Calculated properties

Nb in Im-3m
functional: r²SCAN
density of states within about 0.2 eV of the Fermi level: 1.472 states/eV per atom
mean Fermi velocity: 5.794 10⁵ m/s

Hg3STe2 in No. 164, on the lattice of Cd3STe2
functional: GGA-PBEsol
density of states within about 0.2 eV of the Fermi level: 0.483 states/eV per atom

Mn2RbKO3 in No. 166, at 3 GPa
functional: PBEsol+U
density of states within about 0.2 eV of the Fermi level: 0.352 states/eV per atom
spin polarisation near the Fermi level: 59.54 %
largest spin moment on one atom: 4.262 μB

CdSnPbSe3 in No. 107, at 8 GPa
functional: GGA-PBEsol
density of states within about 0.2 eV of the Fermi level: 0.115 states/eV per atom

Li2O3 in Pn-3m, on the lattice of Ag2O3
functional: r²SCAN
remark: doubtful
density of states within about 0.2 eV of the Fermi level: 0.628 states/eV per atom

Al2Nb in No. 225
functional: WC
remark: doubtful
density of states within about 0.2 eV of the Fermi level: 1.119 states/eV per atom
mean Fermi velocity: 3.710 10⁵ m/s

CsCl-type CoSi in Pm-3m
functional: GGA-PBE
density of states within about 0.2 eV of the Fermi level: 0.837 states/eV per atom
mean Fermi velocity: 2.526 10⁵ m/s
spin polarisation near the Fermi level: -57.40 %
largest spin moment on one atom: 0.599 μB

fcc elemental silver, +3.6% uniaxial strain along [110]
functional: GGA-PBEsol
remark: doubtful: the differences between the cells may be largely numerical noise or rounding
density of states within about 0.2 eV of the Fermi level: 0.281 states/eV per atom
mean Fermi velocity: 13.80 10⁵ m/s

simple cubic antimony
functional: RPBE
remark: doubtful
density of states within about 0.2 eV of the Fermi level: 0.526 states/eV per atom
energy relative to the R-3m structure: 80.28 meV/atom

ordered Ta0.5Nb0.5Mo in No. 10
functional: GGA-PBEsol
density of states within about 0.2 eV of the Fermi level: 0.643 states/eV per atom
mean Fermi velocity: 6.198 10⁵ m/s

hcp Li in P63/mmc
functional: GGA-PBE
density of states within about 0.2 eV of the Fermi level: 0.489 states/eV per atom
mean Fermi velocity: 7.860 10⁵ m/s
Drude plasma energy (mean over directions): 6.482 eV
Drude plasma energy (in the basal plane): 6.392 eV
Drude plasma energy (along c): 6.660 eV
resistivity times mean free path, ρλ (mean over directions): 9.671 10⁻¹⁶ Ω m²
measured: Li (Im-3m): plasma energy = 6.4 eV (by fitting optical data), plasma energy = 6.4 eV (Drude fit to optical data)

Ir2Pd in I4/mmm
functional: GGA-PBE
density of states within about 0.2 eV of the Fermi level: 1.334 states/eV per atom

Si5CGe4 in R3m, +1% uniaxial strain along [1-100]
functional: rev-vdW-DF2
density of states within about 0.2 eV of the Fermi level: 0.049 states/eV per atom

PtIrSi2 in No. 26, +1.8% shear strain between [010] and [100]
functional: GGA-PBEsol
density of states within about 0.2 eV of the Fermi level: 0.146 states/eV per atom
energy relative to the unstrained cell: 1.653 meV/atom
shear stress: 2.028 GPa

Ga2BP2Sb in No. 156
functional: RPBE
density of states within about 0.2 eV of the Fermi level: 0.109 states/eV per atom

ordered Ta0.5Nb0.5C in No. 44
functional: GGA-PBE
density of states within about 0.2 eV of the Fermi level: 0.807 states/eV per atom
mean Fermi velocity: 3.260 10⁵ m/s

W3Ta2N5 in No. 187, +1.6% biaxial strain in the (0001) plane
functional: GGA-PBE
density of states within about 0.2 eV of the Fermi level: 0.380 states/eV per atom
energy relative to the unstrained cell: 10.95 meV/atom
mean in-plane stress, positive in tension: 10.24 GPa

NbTiSi2 in No. 65, -1.2% biaxial strain in the (001) plane
functional: GGA-PBE
density of states within about 0.2 eV of the Fermi level: 0.543 states/eV per atom
energy relative to the unstrained cell: 2.761 meV/atom
mean in-plane stress, positive in tension: -2.284 GPa

Ni6As2P in P-6, +1.5% biaxial strain in the (0001) plane
functional: DFT-LDA
remark: doubtful: the k-mesh, or the interpolation on it, may be too coarse
density of states within about 0.2 eV of the Fermi level: 0.665 states/eV per atom

NiPdSi2 in No. 11
functional: GGA-PBE
density of states within about 0.2 eV of the Fermi level: 0.324 states/eV per atom

PdCoSbAs in No. 25, +2.4% biaxial strain in the (001) plane
functional: WC
remark: doubtful: the k-mesh, or the interpolation on it, may be too coarse
density of states within about 0.2 eV of the Fermi level: 0.630 states/eV per atom

Ag2CuIn in P3m1, +0.75% biaxial strain in the (0001) plane
functional: rev-vdW-DF2
remark: doubtful: the k-mesh, or the interpolation on it, may be too coarse
density of states within about 0.2 eV of the Fermi level: 0.303 states/eV per atom

IrRuGeSi in No. 99, +0.5% biaxial strain in the (001) plane
functional: r²SCAN
density of states within about 0.2 eV of the Fermi level: 0.445 states/eV per atom
mean Fermi velocity: 5.206 10⁵ m/s
energy relative to the unstrained cell: 0.976 meV/atom
mean in-plane stress, positive in tension: 1.882 GPa

MoW2GeSi5 in No. 8
functional: GGA-PBEsol
remark: doubtful
density of states within about 0.2 eV of the Fermi level: 0.106 states/eV per atom

HgNd2SiO6 in No. 123
functional: GGA-PBEsol
density of states within about 0.2 eV of the Fermi level: 1.211 states/eV per atom
spin polarisation near the Fermi level: 97.39 %
largest spin moment on one atom: 3.153 μB

OsMnTi2 in No. 225, at 1.5 GPa
functional: GGA-PBE
density of states within about 0.2 eV of the Fermi level: 0.650 states/eV per atom
mean Fermi velocity: 4.317 10⁵ m/s
spin polarisation near the Fermi level: -31.56 %
largest spin moment on one atom: 0.711 μB

tetrataenite (FeNi), -0.75% uniaxial strain along [001]
functional: r²SCAN
density of states within about 0.2 eV of the Fermi level: 0.627 states/eV per atom
mean Fermi velocity: 4.913 10⁵ m/s
spin polarisation near the Fermi level: -52.36 %
largest spin moment on one atom: 2.938 μB
measured: unstrained Fe0.5Ni0.5 (alloy, Fm-3m): ordered moment = 2.54 μB (single crystal, for Fe, 300 K, disordered, neutron scattering)

η-InCu2, at 10 GPa
functional: r²SCAN
density of states within about 0.2 eV of the Fermi level: 0.155 states/eV per atom

BaSrCoNiO5 in Pmmm, at 8 GPa
functional: PBE+U
remark: doubtful: the run may have ended in a false, metastable or unconverged electronic or spin state
density of states within about 0.2 eV of the Fermi level: 0.404 states/eV per atom
spin polarisation near the Fermi level: -77.82 %
largest spin moment on one atom: 3.154 μB

HfTa2Si6 in C222
functional: WC
density of states within about 0.2 eV of the Fermi level: 0.215 states/eV per atom

PbGeCSe in P3m1
functional: GGA-PBE
density of states within about 0.2 eV of the Fermi level: 0.345 states/eV per atom
mean Fermi velocity: 8.002 10⁵ m/s

NiCo2HfSi4 in No. 6
functional: GGA-PBE
density of states within about 0.2 eV of the Fermi level: 0.476 states/eV per atom